Crystal & Space group & Case & measured & Theory & Remark & Result \\
\hline
K$_{2}$S & Pnma & - & - & HSE06@PBE & - & computed minimum direct energy gap 3.425 eV \\
TaScSr$_{2}$O$_{6}$ & Amm2 & - & - & SevenNet-0 (machine-learned potential) & - & heat of formation -3.19 eV/atom \\
Sb$_{2}$CO$_{5}$ & Imm2 & - & - & PBE+D3(BJ) & - & unit-cell edge length a 3.430 Å; b-axis lattice constant 4.514 Å; unit-cell edge length c 13.47 Å; density 5.342 g/cc; mean distance to the closest neighbouring atom 1.728 Å; shortest center-to-vertex distance in the C coordination polyhedron 1.282 Å \\
SnGeSi12 & R3m & - & - & PET-OMat-S (machine-learned potential) & - & volume 21.6 Å³/atom \\
ordered VS$_{0.5}$Se$_{1.5}$ & - & 2D sheet & - & DFT-PBEsol & doubtful & E$_{vac}$ − E$_{F}$ 5.49 eV \\
ordered SnSe$_{1.2}$Te$_{0.8}$ & P3m1 & - & - & DFT-PBE & - & average DOS within approximately ±0.4 eV of the Fermi level 0.356 states/eV per atom \\
Ni$_{2}$Pd & Immm & FM spin arrangement & - & DFT-r2SCAN & doubtful: it includes the strain energy of another functional's geometry & heat of formation 0.04 eV/atom \\
Os$_{2}$ThGe$_{2}$ & I4/mmm & - & - & DFT (LDA) & - & average DOS within approximately ±0.2 eV of the Fermi level 0.547 states/eV per atom \\
L10 NiMn & - & 6 GPa & NiMn (P4/mmm) at ambient pressure: a = 2.61, c = 3.49 Å (diffraction) & DFT-PBE & doubtful: the run may have ended in a false, metastable or unconverged electronic or spin state & unit-cell edge length a 2.505 Å; unit-cell edge length c 3.579 Å; density 8.405 g/cc; mean distance to the closest neighbouring atom 2.505 Å; shortest center-to-vertex distance in the Mn coordination polyhedron 2.505 Å; d$_{max}$ from Mn to its first coordination shell 2.518 Å \\
PtZrTaNbS8 & P2/m & - & - & r2SCAN+rVV10 & - & computed band gap E$_{g}$ 0.00 eV \\
Ge3Si3N8 & C2 & - & - & PET-OMAD-S (machine-learned potential) & - & volume 10.4 Å³/atom \\
SnSi$_{5}$C$_{6}$ & P3m1 & 15 GPa & - & PET-MAD-S 1.6 (machine-learned potential) & - & volume 10.5 Å³/atom \\